Computed values

We ran r2SCANh on Bi<sub>17</sub>In<sub>6</sub>O<sub>36</sub>Y in P1, #1 and found that its calculated E<sub>g</sub> is 3.33 eV.
When Li<sub>3</sub>O<sub>4</sub>Ta in P2/c, #13 is calculated with hybrid DFT (HSE06), the calculated E<sub>g</sub> is 6.20 eV. In experiments on Li3O4Ta (alloy, Fm-3m), the band gap is 4.65 eV.